DFT results

cubic HfMg6O8 [Fm-3m, #225]
functional: DFT-r2SCAN
remark: without LO-TO splitting
highest optical phonon frequency at Γ: 698 cm^-1

rhombohedral Ca2LaO6Ta [R-3, #148]
functional: DFT-PBEsol
harmonic average of the effective mass of holes over crystal directions: 2.751 m_0
G_H: 63.01 GPa
E_Hill: 163.2 GPa
elastic stiffness coefficient c11: 246.5 GPa
elastic stiffness coefficient c12: 114.3 GPa

tetragonal La3MgY2 [P4/mmm, #123]
functional: DFT-PBEsol
lowest q = 0 optical phonon frequency ν_opt (minus sign if imaginary): 50.54 cm^-1

rhombohedral HfS6SnZr [R3, #146]
functional: PET-OMAD-S+D3(BJ) (machine-learned potential)
remark: without LO-TO splitting
highest optical phonon frequency at Γ: 332 cm^-1

hexagonal CGa2Mo2 [P6_3/mmc, #194]
functional: DFT-PBEsol
lowest q = 0 optical phonon frequency ν_opt (minus sign if imaginary): 42.59 cm^-1
phonon resistivity ρ_ph perpendicular to c at T = 300 K: 17.24 μΩ·cm
phonon-limited resistivity along the c axis at 300 K: 127.8 μΩ·cm
dimensionless electron–phonon coupling λ_el-ph: 0.280
conduction-electron mean free path at 300 K: 7.123 nm
measured: resistivity = 52.5 μΩ cm (polycrystal, 295 K)

hexagonal InNi2Sb [P-6m2, #187]
functional: BLYP
density of states within about 0.2 eV of the Fermi energy: 0.640 states/eV per atom
⟨v_F⟩: 5.593 10⁵ m/s

trigonal Mo3S7SnTe [P3m1, #156]
functional: HISS
computed band gap: 0.00 eV

tetragonal Al2GaP2Sb [I-4m2, #119], -3.6% strain applied along the [001] axis
functional: DFT-HSE06
computed band gap: 1.58 eV

Pt2Mo-type MoNi2, under biaxial strain of -1.5% in the (001) plane
functional: DFT-r2SCAN
lowest q = 0 optical phonon frequency ν_opt (minus sign if imaginary): 164.5 cm^-1

monoclinic ordered Hf0.5Zr0.5S2 [C2/c, #15]
functional: DFT-HSE06
computed band gap: 1.74 eV

TaTi2Co9 [P-3m1]
functional: r2SCAN+rVV10
heat of formation: -0.09 eV/atom

rhombohedral AlGa5InSb7 [R3m, #160]
functional: PET-OMat-S (machine-learned potential)
atomic volume: 30.9 Å3/atom

Sr2Pb3GeSb3As [Cm]
functional: DFT-r2SCAN
atomic volume: 32.5 Å3/atom

orthorhombic F6NO2V [Cmmm, #65], pressurized to 2 GPa
functional: rVV10
remark: doubtful: it relaxed to a cell whose proportions differ from the given one's by over 8%
atomic volume: 11.6 Å3/atom

monoclinic MoS8SnTiV [P2/m, #10]
functional: HSE06+D3(BJ)
density of states within about 0.4 eV of the Fermi energy: 0.216 states/eV per atom
spin polarization near the Fermi level: 76.77 %
maximum atom-resolved spin moment: 1.480 Bohr magnetons

B3 AlAs
functional: DFT-PBEsol
G_H: 39.38 GPa
E_Hill: 99.98 GPa
elastic stiffness coefficient c11: 107.8 GPa
elastic stiffness coefficient c12: 54.58 GPa
elastic stiffness coefficient c44: 51.22 GPa
measured: shear modulus = 44 GPa, Young's modulus = 116 GPa, C11 = 119.9 GPa (zincblende), C12 = 57.2 GPa (zinc blende, 300 K), C44 = 59.4 GPa (cubic, 298 K)

triclinic CuO8Te2Y [P-1, #2], with the lattice vectors of YCuW2O8
functional: DFT-r2SCAN
remark: without LO-TO splitting
highest optical phonon frequency at Γ: 787 cm^-1

rhombohedral CaF6Ni [R-3, #148]
functional: DFT-r2SCAN
lowest q = 0 optical phonon frequency ν_opt (minus sign if imaginary): 119.3 cm^-1
ε_∞ (isotropic average): 2.703
static refractive index n(0) averaged over directions: 1.644

tetragonal AsB2Sb [P-4m2, #115], sheared by +3% between the [100] and [001] axes
functional: DSH
computed direct band gap: 1.358 eV

cubic F6LiNb [Fm-3m, #225]
functional: DFT-PBEsol
remark: without LO-TO splitting
highest optical phonon frequency at Γ: 687 cm^-1

tetragonal Mn3NPt [P-4m2, #115]
functional: rev-vdW-DF2
density of states within about 0.4 eV of the Fermi energy: 0.859 states/eV per atom
maximum atom-resolved spin moment: 2.749 Bohr magnetons

rhombohedral ordered In0.75Ga0.25P0.75Sb0.25 [R3m, #160], with the lattice vectors of In3GaAs3Sb
functional: MACE-MPA-0 (machine-learned potential)
lowest q = 0 optical phonon frequency ν_opt (minus sign if imaginary): 41.18 cm^-1

orthorhombic CdNZr2 [Cmcm, #63]
functional: DFT-HSE06
lowest q = 0 optical phonon frequency ν_opt (minus sign if imaginary): 61.09 cm^-1

tetragonal ordered Mg0.25Hg0.25Zn0.5Se [P-4m2, #115], -4.5% equibiaxial strain in (001), other strain components zero
functional: r2SCAN+SOC
computed band gap: 1.34 eV

rhombohedral Hf2InN [R3m, #160]
functional: DFT-r2SCAN
heat of formation: -1.12 eV/atom

orthorhombic AlAs3BGa [Imm2, #44]
functional: PBEsol+D3(BJ)-ATM
heat of formation: -0.06 eV/atom

rhombohedral ordered Hg0.75Zn0.25S0.75Te0.25 [R3m, #160]
functional: Stillinger-Weber (force field)
atomic volume: 25.7 Å3/atom

BaAuZn2Si [I4mm]
functional: DFT-PBEsol
remark: without LO-TO splitting
highest optical phonon frequency at Γ: 263 cm^-1

monoclinic Cu2In2MgS5 [Cm, #8]
functional: DFT-r2SCAN
shortest In nearest-neighbour distance: 2.451 Å
maximum first-shell bond length around indium: 2.520 Å

gamma-N4Si3 [Fd-3m, #227], +1.5% strain applied along the [111] axis
functional: DFT-r2SCAN
a-axis lattice constant: 7.764 Å
mass density: 3.983 g/cc
average nearest-neighbor distance: 1.810 Å
shortest N nearest-neighbour distance: 1.776 Å
maximum first-shell bond length around nitrogen: 1.886 Å
mean transverse strain ε_trans: -0.128 %
measured: N4Si3 (spinel-type high-pressure modification, Fd-3m): a = 7.738 Å; unstrained N4Si3 (γ, Fd-3m): density = 3.93 g/cm³ (powder, X-ray density, X-ray diffraction)

rhombohedral ordered GaP0.6Sb0.4 [R3m, #160]
functional: DFT-PBEsol
lowest q = 0 optical phonon frequency ν_opt (minus sign if imaginary): 35.83 cm^-1

rhombohedral Ag2Cl6KY [R-3, #148]
functional: DFT-r2SCAN
static k value: 6.6